Mg$_3$CdZn$_4$O$_8$ [Pm] by DFT-LDA -> calculated band gap E$_g$ 1.3 eV
InGaAl2O6 [R3] by HSE06@PBE -> calculated band gap E$_g$ 4.9 eV
β-quartz SiO$_2$, (10-10) biaxial strain, ε = +1% by PBE+D3(BJ) -> calculated band gap E$_g$ 5.6 eV [experiment: unstrained SiO2 (phase not stated): band gap = 9.0 eV (indirect)]
Pt2Cu3 [R-3m] by DFT (PBEsol) -> calculated band gap E$_g$ 0.0 eV
hcp Ag, +1% strain along the [0001] axis, no transverse cell relaxation by SCC-DFTB (tight binding) -> calculated band gap E$_g$ 0.0 eV [experiment: unstrained Ag (Fm-3m): band gap = 0 eV (a metal, no gap)]
LaTi$_2$S$_4$I [P4/mmm] by DFT-LDA -> calculated band gap E$_g$ 0.0 eV
WMoO6 [P21], +0.75% uniaxial strain along [100] by DFT (PBEsol) (remark: doubtful: the cells may differ in a second way, such as a distortion that only some of them made, so their differences needn't come from the stated change) -> calculated band gap E$_g$ 1.2 eV
GeS, ultrathin sheet, uniaxially strained by +1.5% along a shortest lattice vector, transverse dimensions unchanged by HSE06@PBE -> calculated band gap E$_g$ 2.6 eV
WSeTe [P-6m2], -0.75% biaxial strain in the (0001) plane by r²SCANh -> calculated band gap E$_g$ 1.2 eV
Cd$_5$ZnS$_5$Se [P2] by HSE06 hybrid DFT -> calculated band gap E$_g$ 2.2 eV
Sr$_2$FeCuO$_6$ [Fm-3m] by revPBE -> calculated band gap E$_g$ 0.0 eV
TaMo3S6Se2 [Imm2], +2% uniaxial strain along [100] by r²SCAN+D3(BJ) -> calculated band gap E$_g$ 0.0 eV
AlN [Fm-3m] by GW (G0W0 from PBE) -> calculated band gap E$_g$ 6.1 eV [experiment: AlN (P63mc): band gap = 6.0 eV (direct)]
LiAgP$_2$S$_6$ [C2], (010) biaxial strain, ε = -1% by HSE06@PBE -> calculated band gap E$_g$ 2.3 eV
NbP [I4$_1$md], under 6 GPa by DFT (PBEsol) -> calculated band gap E$_g$ 0.0 eV [experiment: NbP (non-centrosymmetric tetragonal, I41md) at ambient pressure: band gap = 0 eV (metallic, no gap)]
Mo$_2$PS$_2$ [R-3m] by PBE+D3(BJ) -> calculated band gap E$_g$ 0.0 eV
HfTiO$_4$ [P-4m2] by r2SCAN meta-GGA -> calculated band gap E$_g$ 2.8 eV [experiment: HfTiO4 (orthorhombic, Pbcn): optical gap = 3.42 eV (film, as deposited, indirect allowed transition, XPS Hf:Ti 0.48:0.52, optical absorption)]
ScGaAl$_2$O$_6$ [Cm] by rSCAN -> calculated band gap E$_g$ 4.5 eV
Ga$_2$SeS [P-6m2], (0001) biaxial strain, ε = -1.5% by PBEsol+D3 -> calculated band gap E$_g$ 1.2 eV
Pb2SiC [Cm] by DFT-LDA -> calculated band gap E$_g$ 0.0 eV
NaCl-type NaBr by PBE+D3(BJ) -> calculated band gap E$_g$ 4.3 eV [experiment: band gap = 7.5 eV (rock-salt, approximate)]
GaAlN$_2$ [P3m1] by GLLB-SC -> calculated band gap E$_g$ 4.3 eV
HfZrSe$_4$ [I-4m2], -1.5% axial strain in the [001] direction by DFT (PBE) (remark: doubtful: so small a gap may close between the k-points) -> calculated band gap E$_g$ 0.0 eV
WSSe [R3m] by GFN1-xTB (tight binding) -> calculated band gap E$_g$ 1.4 eV [experiment: WSSe (R3m): optical gap = 1.77 eV (film, 1 layer, 295 K, micro-photoluminescence peak)]
Pb$_2$ZrGeO$_6$ [Pmm2] by DFT (PBEsol) -> calculated band gap E$_g$ 2.1 eV
YInAlN$_3$ [P3m1] by LDA (VWN) -> calculated band gap E$_g$ 1.5 eV
Ga$_2$SbAs [P-4m2], (100) biaxial strain, ε = -1.5% by HSE06@PBE (remark: doubtful: the step to a band edge, which was taken from another method's bands, may not hold here) -> calculated band gap E$_g$ 0.7 eV [experiment: unstrained GaAs0.5Sb0.5 (alloy, F-43m): band gap = 0.81 eV]
PtP2SnSe6 [C2], +0.5% uniaxial strain along [001] by HSE06@PBE -> calculated band gap E$_g$ 1.1 eV
PbSi3CGe3 [R3m], at 1.5 GPa by r2SCAN meta-GGA -> calculated band gap E$_g$ 0.0 eV
Sb$_2$Te$_3$ [R-3m] by r²SCAN+rVV10 -> calculated band gap E$_g$ 0.3 eV [experiment: band gap = 0.3 eV (300 K)]
In$_2$PAs [P-4m2] by HSE06 hybrid DFT -> calculated band gap E$_g$ 0.7 eV
CoNi3Si8 [C2/m], +1% biaxial strain in the (100) plane by DFT (PBEsol) -> calculated band gap E$_g$ 0.0 eV